Simulation summary

## SrHf4(PO4)6 (R-3)
r2SCAN results
rms displacement of O along c at 298 K: 0.117 Å
rms displacement of O perpendicular to c at 298 K: 0.113 Å

## Y6NiSi2S14 (P3), at 300 K
r2SCAN results
frequency at which the normalised accumulated lattice thermal conductivity reaches 50%: 44 cm⁻¹
frequency at which the normalised accumulated lattice thermal conductivity reaches 90%: 92 cm⁻¹

## LaPd3S4 (Pm-3n)
r2SCAN results
per-axis rms displacement of La atoms from equilibrium at 298 K: 0.086 Å
per-axis rms displacement of Pd atoms from equilibrium at 298 K: 0.092 Å
per-axis rms displacement of S atoms from equilibrium at 298 K: 0.084 Å

## CoGa2Se4 (I-4)
r2SCAN results
slope of ω(P) for the highest-energy phonon: 5.4 cm-1/GPa
−∂ln ν/∂ln V for the topmost phonon mode: 0.94
minimum of −∂ln ωi/∂ln V over modes with ωi ≥ 50 cm-1: 0.0
bulk modulus: 44 GPa

## KLuO2 (R-3m), at 300 K
r2SCAN results
lattice thermal conductivity: 10 W/m-K
lattice thermal conductivity κ_pure of isotopically pure material: 10 W/m-K
lattice thermal conductivity at a crystallite size of 100 nm: 7.0 W/m-K
lattice contribution to the thermal diffusivity: 4.3 mm²/s
constant-volume heat capacity: 2.34 MJ/(m³ K)
anharmonic phonon linewidth as a percentage of phonon frequency (weighted by heat capacity): 1.9

## ZrI3 (zirconium triiodide) (P63/mcm)
PBEsol + SOC results
superconducting gap Δ: 0.039 meV
relative variation of the superconducting energy gap Δ: 200 %
London magnetic penetration depth: 110 nm
ξ: 1400 nm
γ (with electron-phonon mass enhancement): 7.0 mJ/(K² mol of formula units)
sum of the spin-up and spin-down DOS at the Fermi energy: 0.51 per eV per atom

## Sr4Bi2S (Cmce), holes
HSE06 + SOC results
maximum PF/τ at 300 K with a Seebeck coefficient of at least 100 μV/K in magnitude: 2.2 ×10¹⁰ W/(m K² s)

## Tl2ZrS3 (P21/m)
r2SCAN+rVV10 and r2SCAN results
conduction-band Fröhlich electron–phonon coupling constant: 2.04
electron-polaron binding energy Eb: 58 meV
hole Fröhlich parameter αh: 1.26
Eb (hole polaron): 37 meV
h⁺ polaron eff. mass: 0.54 mₑ
mean longitudinal optical phonon energy: 28 meV

## SbSiTe3 (R-3)
r2SCAN and r2SCAN+rVV10 results
electronic dielectric constant: 15.7
ionic contribution to the dielectric constant: 17.7
refractive index (RI): 3.96
Δn: 1.075
normal-incidence reflectivity from ε∞: 0.356
clamped-ion polarisability: 32.1 Å³ per formula unit

## thiospinel CuIr2S4 (Fd-3m)
r2SCAN results
zero-point volume expansion: 0.46 % of volume
volume V at T = 300 K: 17.25 Å³ per atom
density at 300 K: 7.92 g/cm^3
static bulk modulus: 124 GPa
inverse compressibility at 0 K: 121 GPa
inverse compressibility at 300 K: 119 GPa
measured: volume = 17.05 Å³/atom (295 K, diffraction), density = 7.84 g/cm³ (cuproiridisite)

## ZnAl2Se4 (I-4), holes
HSE06 + SOC results
maximum PF/τ at 300 K with a Seebeck coefficient of at least 100 μV/K in magnitude: 14 ×10¹⁰ W/(m K² s)

## V2P (divanadium phosphide) (Pnma)
r2SCAN results
a-axis plasma energy: 4.0 eV
b-axis plasma energy: 3.5 eV
plasma frequency ωp along c: 3.5 eV

## K2CaZrSe4 (P2/m), at 300 K
r2SCAN+rVV10 results
third- to second-order force ratio F3/F2 in percent at classical thermal displacements: 21
percentage contribution of four-phonon processes to the scattering of heat-carrying phonons: 11
percentage contribution of tunneling to thermal conductivity: 8

## ZnWO4 (P2/c)
r2SCAN results
square root of the 1D mean-square displacement of O at 0 K: 5.4 pm
square root of the 1D mean-square displacement of O at 300 K: 8.3 pm
square root of the 1D mean-square displacement of Zn at 0 K: 4.2 pm
square root of the 1D mean-square displacement of Zn at 300 K: 8.5 pm
square root of the 1D mean-square displacement of W at 0 K: 2.8 pm
square root of the 1D mean-square displacement of W at 300 K: 6.9 pm

## Ba3CaMo2O9 (C2)
r2SCAN+U results
mean vibrational wavenumber of the Ba sublattice: 94 cm⁻¹
mean vibrational wavenumber of the Ca sublattice: 274 cm⁻¹
mean vibrational wavenumber of the Mo sublattice: 256 cm⁻¹
mean vibrational wavenumber of the O sublattice: 375 cm⁻¹

## C6H8AgN3O2 (P21), holes
HSE06 + SOC results
remark: The holes are so heavy that they may hop rather than move in bands, which the calculation assumes
(PF/τ)_max (300 K): 7.4 ×10¹⁰ W/(m K² s)
(PF/τ)_max (600 K): 8.3 ×10¹⁰ W/(m K² s)
(PF/τ)_max (900 K): 8.0 ×10¹⁰ W/(m K² s)

## NaBa3IrO6 (R-3c)
PBEsol+U results
static dielectric constant ε0: 17.4

## K3ScSi2O7 (P63/mmc), electrons
HSE06 + SOC results
thermoelectric power at 600 K and a carrier density of 1e+18 cm⁻³: -520 μV/K
thermoelectric power at 600 K and a carrier density of 1e+19 cm⁻³: -324 μV/K
thermoelectric power at 600 K and a carrier density of 1e+20 cm⁻³: -145 μV/K
thermoelectric power at 600 K and a carrier density of 1e+21 cm⁻³: -37 μV/K

## K2PdBrCl3 (Amm2)
r2SCAN+rVV10 results
√⟨u_a²⟩ of Br at 298 K: 0.177 Å
square root of the b-axis mean-square displacement of Br at 298 K: 0.143 Å
rms displacement of Br along c at 298 K: 0.139 Å
√⟨u_a²⟩ of Cl at 298 K: 0.175 Å
square root of the b-axis mean-square displacement of Cl at 298 K: 0.137 Å
rms displacement of Cl along c at 298 K: 0.144 Å

## Na4Al3Ge3O12Br (P-43n)
r2SCAN results
remark: signs depend on the cell's orientation
41 component of the linear electro-optic tensor r: -0.56 pm/V

## galena (lead(II) sulfide)
r2SCAN+rVV10 results
atomic volume: 26.2 Å³ per atom
measured: volume = 25.86 Å³/atom (120 K, diffraction)

## TiPt8 (I4/mmm), at 300 K
r2SCAN results
median free path of the heat carriers: 15 nm
median group speed of heat-conducting phonon modes: 1.8 km/s
τ_median of heat-conducting phonons: 6.9 ps

## Ag5VO4F2 (Amm2)
r2SCAN + SOC results
remark: The undoped crystal's own electrons and holes change the coefficient by 10 μV/K or more up to 10¹⁹ per cm³ at 900 K, and the second set's often at heavier doping and lower temperature too. Those values hang on the gap, and on giving electrons and holes the same relaxation time. r2SCAN usually makes a gap too narrow. HSE06 gives these bands a gap of 1.97 eV
thermoelectric power of the undoped crystal at 600 K with density-of-states scattering: -707 μV/K
thermoelectric power of the undoped crystal at 900 K with density-of-states scattering: -516 μV/K

## GaAl2As3 (Cc)
r2SCAN + SOC results
intrinsic electrical conductivity divided by the relaxation time at 900 K: 0.00027 ×10¹⁸ per Ω m s